* face-centered cubic cadmium metal, (001)-oriented surface, film thickness 9.0 Å: GGA-PBE (remark: doubtful) slab thickness between the outermost nuclei 7.034 Å
* cubic Al4SbAs3 (P-43m), neutral antisite Al on the As sublattice (AlAs), 32-atom simulation cell, with respect to the elemental phases: PBEsol+D3(BJ) (remark: doubtful: it includes the strain energy of another functional's geometry) defect formation energy 3.35 eV
* WMoSe4 (Pmmn), sheet, 1 layer: r²SCAN+rVV10 calculated lowest direct band-gap energy E_dir 1.617 eV [observed: bulk WMoSe4 (alloy, P63/mmc): smallest direct gap 1.6 eV (80 K, reflectance)]
* zinc-blende ZnSe (F-43m): GGA-PBEsol length of lattice vector a 5.638 Å, mass density 5.350 g/cm3, mean nearest-neighbor separation 2.441 Å, average distance from Zn to its 4 nearest neighbors 2.441 Å [observed: a = 5.668 Å (sphalerite, 298 K), density 5.3 g/cm³ (polycrystal, hot-pressed)]